First-principles data

[HSE06@PBE] ilmenite CdSnO3 (R-3), +3% biaxial strain in the (10-10) plane: theoretical E_g (direct) = 2.490 eV [lab value: unstrained CdSnO3 (ilmenite, R-3): band gap 3.07 eV]
[HSEsol] zinc-blende SiGe: theoretical bandgap energy = 1.07 eV [lab value: Si0.5Ge0.5 (alloy, amorphous): optical gap 1.43 eV (film, hydrogenated a-Si,Ge:H, about 50 at.% Ge, magnetron sputtered, Tauc plot)]
[HSE06@PBE] Cd2SnSiN4 (Pc): theoretical bandgap energy = 1.60 eV
[DFT (PBEsol)] CaSeO4 (Cmcm, no. 63): Debye temperature (elastic) = 377.4 K
[DFT (PBEsol)] Sn2Mn3V3 (Amm2, no. 38): theoretical bandgap energy = 0.00 eV
[DFT (r2SCAN)] PdTe (P42/m, no. 84): average volume per atom = 24.5 Å^3/atom [lab value: PdTe (P63/mmc): volume 21.17 Å³/atom (diffraction)]
[WC] Au2BaSe2 (I4/mmm, no. 139): elastic stiffness constant C44 = 12.57 GPa, VRH Poisson's ratio = 0.375, isotropic aggregate V_P = 3.115 km s⁻¹, polycrystalline transverse sound velocity = 1.394 km s⁻¹, Debye temperature (elastic) = 162.2 K
[B3LYP] BN (P-6m2, no. 187): theoretical bandgap energy = 6.08 eV [lab value: optical gap 6.04 eV (deep-UV cryogenic micro-photoluminescence of the exciton)]
[DFT (PBE)] Rb2PtC2 (P-3m1): average volume per atom = 27.2 Å^3/atom [lab value: volume 26.08 Å³/atom (diffraction)]
[DFT (PBEsol)] ZrO2 (P42/nmc), at 7.5 GPa: relative volume variation = -3.558 %
[LDA (VWN)] cubic perovskite AlYO3 (Pm-3m, no. 221), at 2.5 GPa: average electron effective mass = 0.44 m_0
[DFT (PBEsol)] Sr2SbNbO6 (P4/mmm, no. 123): density of states N(E) averaged over approximately E_F ± 0.2 eV = 0.154 states/eV per atom
[DFT (LDA)] HfSn2GeO8 (Cmm2), -3% uniaxial strain along [100]: average electron effective mass = 0.29 m_0
[DFT (r2SCAN)] ZrCrN2 (P4/mmm), +2.25% biaxial strain in the (001) plane: theoretical bandgap energy = 0.00 eV
[DFT (r2SCAN)] Sc5Al3N8 (P-6m2): density = 3.555 g/cm^3, mean nearest-neighbour (NN) spacing = 2.077 angstrom, cell length a = 3.598 angstrom, lattice parameter c = 17.41 angstrom, ⟨d_NN⟩ (Sc site, 4-fold coordination) = 2.092 angstrom
[DFT (PBEsol)] PdPt3Co4 (Pmmm, no. 47), at 8 GPa: first-shell Co bond distance (max.) = 2.631 angstrom, relative volume variation = -3.034 %
[SevenNet-l3i5 (machine-learned potential)] A-type Pr2O3 (P-3m1), -1.5% uniaxial strain along [1-100]: average volume per atom = 16.1 Å^3/atom [lab value: unstrained Pr2O3 (P321): volume 15.40 Å³/atom (diffraction)]
[DFT (r2SCAN)] NbTa2P3 (P-62m, no. 189) (remark: doubtful: it includes the strain energy of another functional's geometry): formation enthalpy = -1.02 eV per atom
[DFT (r2SCAN)] InAlLi2Te4 (I-4, no. 82): average electron effective mass = 0.53 m_0
[rev-vdW-DF2] TlBiSe2 (R-3m): average volume per atom = 30.5 Å^3/atom
[PBEsol+U+D3] alpha-AlAgO2: average electron effective mass = 0.49 m_0
[PBE+D3(BJ)] Ti2CS2 (I4/mmm, no. 139): average volume per atom = 16.5 Å^3/atom
[DFT (PBEsol)] In2AlP2As (P3m1): frequency of the lowest Γ-point optical mode (negative values denote imaginary frequencies) = 45.21 cm-1
[DFT (PBE)] V3FeCo2C (Fd-3m): maximum spin magnetic moment on a single atom = 1.530 μB
[DFT (LDA)] Co2P (Fm-3m): theoretical bandgap energy = 0.00 eV
[DFT (PBE)] tetragonal SnK2Cl6: average volume per atom = 30.2 Å^3/atom [lab value: volume 27.61 Å³/atom (diffraction)]
[DFT (PBEsol)] NiAs-type MoN (P63/mmc), -0.8% biaxial strain in the (10-10) plane: lattice parameter c = 5.606 angstrom, density = 9.416 g/cm^3, mean nearest-neighbour (NN) spacing = 2.150 angstrom, shortest Mo–neighbor distance in the first coordination shell = 2.150 angstrom, first-shell Mo bond distance (max.) = 2.153 angstrom, strain component in the direction normal to (10-10) = 0.594 % [lab value: unstrained MoN (hexagonal): density 9.2 g/cm³ (298 K)]
[PBE+D3(BJ)] α-AlAsO4: theoretical bandgap energy = 3.80 eV
[DFT (PBEsol)] La2Cl3Br3 (Pm, no. 6), +1.8% shear strain between [010] and [001]: strain energy E_s = 0.714 meV atom⁻¹, σ_shear = 0.458 GPa
[DFT (r2SCAN)] GaAl2NP2 (I-4m2): hole effective mass m_h* harmonically averaged over directions = 0.312 m_0
[DFT (PBEsol)] La2MgO4 (I4/mmm): average volume per atom = 14.4 Å^3/atom
[PET-OMAD-S (machine-learned potential)] NbTi3Si2Ge2 (Pmm2): formation enthalpy = -0.50 eV per atom